DFT results

Nb6NiAu [Pm-3] by SevenNet-l3i5 (machine-learned potential) (remark: without LO-TO splitting) -> top zone-centre optical mode 241 cm-1
ordered Mg0.5Hg0.5Te [Pmn21], +0.75% uniaxial strain along [010] by rev-vdW-DF2 -> calculated band gap 0.48 eV
FeNi5 [P4/mmm] by GGA-PBEsol (remark: without LO-TO splitting) -> top zone-centre optical mode 299 cm-1
Hf3IrAu2Al3 [P-62m], at 8 GPa by r²SCAN -> calculated band gap 0.00 eV
Ag4Cd2SnGeS8 [Pm], at 3 GPa by SCAN -> electron effective mass m* 0.15 m_e
Li2CrCl4 [C2/m] by HSE -> magnetic moment 0.00 μB/atom
carbon diselenide (CSe2) [P42/mnm] by r2SCAN+D4 -> mean atomic volume 31.2 A^3/atom
Hf3Ti2In3 [Immm] by HSE -> average DOS within approximately ±0.2 eV of the Fermi level 0.530 states/eV per atom, G_VRH 54.13 GPa, Hill Young's modulus E_H 139.7 GPa, Poisson's ratio (Voigt–Reuss–Hill average) 0.290, longitudinal sound speed in the polycrystalline material 4.301 km/s, transverse acoustic velocity v_T in polycrystalline form 2.339 km/s
Zr5TaRu8Ga2 [P2/m], +0.8% biaxial strain in the (100) plane by HSE -> average DOS within approximately ±0.4 eV of the Fermi level 0.228 states/eV per atom, E_strained − E_unstrained 2.320 meV/atom, average in-plane stress (tensile positive) 2.845 GPa
Ga2Ge3S3Te3 [R3m] by r2SCAN+rVV10 -> mass per unit volume 5.414 g/cm^3, average nearest-neighbour interatomic distance 2.611 Å, unit-cell edge length a 3.866 Å, lattice constant c 59.45 Å, average distance from the Ga site to its first coordination shell 2.686 Å
Ti6Fe2Co3Ir [I4mm] by GGA-PBEsol -> average DOS within approximately ±0.4 eV of the Fermi level 0.896 states/eV per atom, spin polarization near the Fermi level 22.43 %, largest atomic spin magnetic moment 1.022 μB
SrIn4Ge3 [P4/mmm] by LDA -> mean atomic volume 24.6 A^3/atom
ZrS2 [P63mc] by r2SCAN+D3(BJ) -> G_VRH 22.64 GPa, Hill Young's modulus E_H 56.53 GPa, c11 141.5 GPa, c12 28.90 GPa, c13 9.42 GPa
C5H4F2OS2 [C2/c], +0.5% biaxial strain in the (100) plane by r2SCAN+D3(BJ) -> E_strained − E_unstrained 0.056 meV/atom, average in-plane stress (tensile positive) 0.158 GPa
UPdSb2 [P4/nmm] by PBEsol+D3(BJ) -> magnetic moment 0.00 μB/atom
Ca2Ru2Zn [Immm] by HSE -> average DOS within approximately ±0.2 eV of the Fermi level 0.268 states/eV per atom
Co4PtNi4 [I4/mmm] by EAM (force field) -> lowest zone-centre optic mode frequency (negative when imaginary) 122.0 cm-1
CdSb2 [P-3m1] by LDA (remark: doubtful) -> ⟨v_F⟩ 7.828 10⁵ m/s
beta-mercury(II) sulfide [F-43m], +1.2% uniaxial strain along [110] by SevenNet-l3i5 (machine-learned potential) -> mean atomic volume 27.2 A^3/atom [experimental value: unstrained HgS (F-43m): volume 25.05 Å³/atom (diffraction)]
Ca2MgAg4Zn3 [P-4m2] by PBEsol+D3(BJ) (remark: doubtful: it includes the strain energy of another functional's geometry) -> formation energy from the elements -0.16 eV/atom
CrSiO3 [Pmma], on the lattice of ZnSiO3 by rev-vdW-DF2 -> largest atomic spin magnetic moment 3.576 μB
Zr3TaMn8 [R3m], no spin by r²SCAN (remark: doubtful: it includes the strain energy of another functional's geometry) -> energy difference ΔE with respect to the ferromagnetically initialised state 172.8 meV per Mn atom
FeNi5As [P4/mmm], at 5 GPa by GGA-PBEsol -> average DOS within approximately ±0.2 eV of the Fermi level 0.512 states/eV per atom, spin polarization near the Fermi level -20.33 %, largest atomic spin magnetic moment 2.966 μB, MAE per atom (> 0 for easy axis) -0.013 meV/atom, MAE density (easy axis if positive) -0.187 MJ/m³, orbital magnetic moment of the most magnetic element 0.054 μB
D03 Fe3Ge, no spin by GGA-PBEsol -> mean atomic volume 10.9 A^3/atom [experimental value: Fe3Ge (P63/mmc): volume 12.21 Å³/atom (diffraction)]
GaBN2 [Aem2] by rev-vdW-DF2 -> formation energy from the elements -0.68 eV/atom
LaIrGa5 [P4/mmm], on the lattice of LaCoGa5 by LAK -> average DOS within approximately ±0.2 eV of the Fermi level 0.265 states/eV per atom
Cd3ZnSTe3 [R3m] by PET-OMat-S (machine-learned potential) -> c44 13.33 GPa, Poisson's ratio (Voigt–Reuss–Hill average) 0.326, longitudinal sound speed in the polycrystalline material 3.368 km/s, transverse acoustic velocity v_T in polycrystalline form 1.710 km/s, Debye temperature from elastic constants 179.8 K
Zr4Pt4SiGe3 [Pm] by r2SCAN+SOC -> formation energy from the elements -1.10 eV/atom
K2GeF6 [P-3m1], -1.2% biaxial strain in the (0001) plane by mBJ -> calculated direct band gap 9.385 eV
V8Nb [I4/mmm] by GGA-PBEsol -> calculated band gap 0.00 eV
MgSiAsP [P1], P1 order with 58% unlike pairs by LDA -> electron effective mass m* 0.34 m_e
Co3Al2Si [P4/mmm], no spin by GGA-PBEsol -> unit-cell edge length a 2.751 Å, lattice constant c 8.699 Å, mass per unit volume 6.531 g/cm^3, average nearest-neighbour interatomic distance 2.390 Å